First-principles data

ZnO (F-43m, #216) by GGA-PBE -> m_e* 0.13 mₑ; vs experimental value: ZnO (P63mc): electron mass 0.3 m_e